Calculated properties

Within r2SCAN+U, MnAsO₄·H₂O (C2/c) is found to have a maximum local moment m_max of 3.34 μB, a net magnetization of 0.00 T and an energy change from FM to the most stable non-FM ordering of -6 meV per magnetic atom.
Within r²SCAN, TlMn₂Se₄ (P2/m) is found to have a maximum local moment m_max of 3.68 μB, a net magnetization of 0.45 T, an abs(P(EF)) of 100 % and an energy change from FM to the most stable non-FM ordering of 30 meV per magnetic atom.
Ba8CuIn2 (C2/m) was studied in r2SCAN+rVV10, where its maximum local moment m_max equals 0.06 μB, its net magnetization equals 0.00 T and its abs(P(EF)) equals 0.00 %.
HfWO₄ (I4₁/amd) was studied in r2SCAN+U, where its maximum local moment m_max equals 1.13 μB, its net magnetization equals 0.37 T and its energy change from FM to the most stable non-FM ordering equals 2 meV per magnetic atom.
Within r2SCAN+rVV10, Mn₄H₇ (P6₃/mmc) is found to have a maximum local moment m_max of 3.74 μB, a net magnetization of 0.00 T and an energy change from FM to the most stable non-FM ordering of -249 meV per magnetic atom.
Within r²SCAN, Y2ThNi (Pnma) is found to have a maximum local moment m_max of 0.09 μB, a net magnetization of 0.09 T and an abs(P(EF)) of 15 %.
Within r²SCAN, Zr9W4Fe (P63/mmc) is found to have a maximum local moment m_max of 1.49 μB, a net magnetization of 0.00 T, an abs(P(EF)) of 0.00 % and an energy change from FM to the most stable non-FM ordering of -4 meV per magnetic atom.
Fe3S (I-4) was studied in r²SCAN, where its maximum local moment m_max equals 2.95 μB, its net magnetization equals 2.00 T, its abs(P(EF)) equals 67 % and its energy change from FM to the most stable non-FM ordering equals 104 meV per magnetic atom.
CaMnSnO₄ (Pmc2₁) was studied in r2SCAN+U, where its maximum local moment m_max equals 4.21 μB, its net magnetization equals 0.00 T and its energy change from FM to the most stable non-FM ordering equals -15 meV per magnetic atom.
Within r2SCAN+rVV10, Zr₂Co₂Zn (P4/mbm) is found to have a maximum local moment m_max of 1.16 μB, a net magnetization of 0.00 T, an abs(P(EF)) of 0.00 % and an energy change from FM to the most stable non-FM ordering of -11 meV per magnetic atom.
MnFe2 (Cmcm) was studied in r²SCAN (remark: the magnetic order is undecided), where its maximum local moment m_max equals 3.61 μB, its net magnetization equals 2.78 T and its abs(P(EF)) equals 52 %.
Dy₂MnPdO₆ (P2₁/c) was studied in r2SCAN+U (remark: 4f moments left out), where its maximum local moment m_max equals 2.70 μB, its net magnetization equals 0.00 T and its energy change from FM to the most stable non-FM ordering equals -1 meV per magnetic atom.
Within r²SCAN, Tm₆MnSn₂S₁₄ (P3) (remark: 4f moments left out; the magnetic order is undecided) is found to have a maximum local moment m_max of 4.22 μB, a net magnetization of 0.12 T and an energy change from FM to the most stable non-FM ordering of -3 meV per magnetic atom.
Co₆Zn₅In (P2/m) was studied in r²SCAN (remark: the magnetic order is undecided), where its maximum local moment m_max equals 1.59 μB, its net magnetization equals 0.67 T and its abs(P(EF)) equals 5 %.
Within r2SCAN+rVV10, Sc7Ga2Te2 (C2/m) (remark: the magnetic order is undecided) is found to have a maximum local moment m_max of 0.27 μB, a net magnetization of 0.12 T, an abs(P(EF)) of 18 % and an energy change from FM to the most stable non-FM ordering of 0.0 meV per magnetic atom.
Mn2Pd5Zn (Cmmm) was studied in r²SCAN, where its maximum local moment m_max equals 4.17 μB, its net magnetization equals 0.90 T, its abs(P(EF)) equals 4 % and its energy change from FM to the most stable non-FM ordering equals 27 meV per magnetic atom.
Within r²SCAN, GdNpTe₄ (P4mm) (remark: the magnetic order is undecided) is found to have a maximum local moment m_max of 7.04 μB, a net magnetization of 0.71 T, an abs(P(EF)) of 16 % and an energy change from FM to the most stable non-FM ordering of 4 meV per magnetic atom.
Within r²SCAN, Ca₈Ni (Fm3̄m) (remark: the magnetic order is undecided) is found to have a maximum local moment m_max of 0.04 μB, a net magnetization of 0.01 T and an abs(P(EF)) of 2 %.
Within r2SCAN+U, NiTiTeO₆ (P4₂nm) is found to have a maximum local moment m_max of 1.71 μB, a net magnetization of 0.00 T and an energy change from FM to the most stable non-FM ordering of -5 meV per magnetic atom.
Within r²SCAN, Na₃Ti₈O₁₆ (Pm) (remark: the magnetic order is undecided) is found to have a maximum local moment m_max of 0.31 μB, a net magnetization of 0.12 T, an abs(P(EF)) of 100 % and an energy change from FM to the most stable non-FM ordering of 1 meV per magnetic atom.
In experiments on MnPtGa (P63/mmc), the saturation moment per atom is 0.8767 μB (Ni2In type, powder, 4 K, VSM magnetometry). hexagonal MnPtGa (P6₃/mmc) was studied in r²SCAN, where its maximum local moment m_max equals 4.04 μB, its net magnetization equals 1.05 T, its abs(P(EF)) equals 2 % and its energy change from FM to the most stable non-FM ordering equals 8 meV per magnetic atom.
Within r²SCAN, GaRuO₄ (Cmmm) is found to have a maximum local moment m_max of 1.51 μB, a net magnetization of 0.00 T, an abs(P(EF)) of 0.00 % and an energy change from FM to the most stable non-FM ordering of -31 meV per magnetic atom.
Mn3(SeO3)4 (P21/c) was studied in r2SCAN+U, where its maximum local moment m_max equals 4.19 μB, its net magnetization equals 0.00 T and its energy change from FM to the most stable non-FM ordering equals -3 meV per magnetic atom.
MgFeCr4O8 (F-43m) was studied in r2SCAN+U (remark: the magnetic order is undecided), where its maximum local moment m_max equals 3.31 μB and its net magnetization equals 0.16 T.
Within r²SCAN, Sc2Mg2Ti (I4/mmm) is found to have a maximum local moment m_max of 1.11 μB, a net magnetization of 0.00 T, an abs(P(EF)) of 0.00 % and an energy change from FM to the most stable non-FM ordering of -110 meV per magnetic atom.
Within r²SCAN, MnCo5Al4 (R-3m) (remark: the magnetic order is undecided) is found to have a maximum local moment m_max of 3.23 μB, a net magnetization of 0.00 T, an abs(P(EF)) of 0.00 % and an energy change from FM to the most stable non-FM ordering of -3 meV per magnetic atom.
Tm₃GeC (Cmcm) was studied in r²SCAN (remark: 4f moments left out; the magnetic order is undecided), where its maximum local moment m_max equals 0.12 μB, its net magnetization equals 0.13 T and its abs(P(EF)) equals 19 %.
MnCoAl₂ (P4/mmm) was studied in r²SCAN, where its maximum local moment m_max equals 2.89 μB, its net magnetization equals 0.60 T, its abs(P(EF)) equals 10 % and its energy change from FM to the most stable non-FM ordering equals 58 meV per magnetic atom.
Within r²SCAN, Co₅Ru₃ (Cmmm) is found to have a maximum local moment m_max of 2.08 μB, a net magnetization of 1.49 T, an abs(P(EF)) of 1 % and an energy change from FM to the most stable non-FM ordering of 57 meV per magnetic atom.
Within r²SCAN, Fe₈Ga (R3̄) is found to have a maximum local moment m_max of 2.78 μB, a net magnetization of 2.22 T, an abs(P(EF)) of 34 % and an energy change from FM to the most stable non-FM ordering of 263 meV per magnetic atom.
As measured, CaCo2P2 (I4/mmm) has an ordered moment of 0.32 μB (collapsed tetragonal, powder, for Co, neutron diffraction). CaCo₂P₂ (I4/mmm) was studied in r²SCAN (remark: the magnetic order is undecided), where its maximum local moment m_max equals 0.74 μB, its net magnetization equals 0.23 T, its abs(P(EF)) equals 21 % and its energy change from FM to the most stable non-FM ordering equals 4 meV per magnetic atom.
Co₅Ru (Amm2) was studied in r²SCAN, where its maximum local moment m_max equals 1.99 μB, its net magnetization equals 1.62 T, its abs(P(EF)) equals 48 % and its energy change from FM to the most stable non-FM ordering equals 14 meV per magnetic atom.